formula; symmetry; system; method; remark; calculated band gap E_g [eV]; expt.
Sc2InGaN4; P3m1, trigonal; -; DD-r2SCANH; -; 2.6; -
BaMnWO6; P312, trigonal; -; GW (G₀W₀@r2SCAN); -; 3.7; -
NbTaRuC; P-6m2, hexagonal; -; LDA; -; 0.0; -
InGa3Al4Sb8; R3m, rhombohedral; -; PBEsol; doubtful: the gap is so narrow that the bands may be crossed or inverted; 0.1; -
Sr2BiNbO6; R-3, rhombohedral; -; SCAN; -; 2.3; -
WNb2Al9; Fmmm, orthorhombic; -; HSE06; -; 0.0; -
Y2NaAgS4; Pm, monoclinic; -; PBEsol; -; 2.0; -
LaY2LuO6; P3m1; -; LDA; -; 3.9; -
Nb2Tl; I4/mmm, tetragonal; -; HISS; -; 0.0; -
zirconium monogermanide (ZrGe); Cmcm, orthorhombic; +3% biaxial strain in the (001) plane; SCAN; -; 0.0; unstrained ZrGe (Pnma): band gap 0 eV (metallic, no gap)
strontium telluride (SrTe); P63/mmc, hexagonal; +1.2% uniaxial strain along [11-20]; revPBE0; -; 3.3; unstrained SrTe (Fm-3m): smallest direct gap 3.6 eV (optical spectroscopy)
Al3PSb2; P3m1, trigonal; +1.6% uniaxial strain along [0001], other dimensions held; LDA; doubtful: the gap is so narrow that the bands may be crossed or inverted; 0.1; -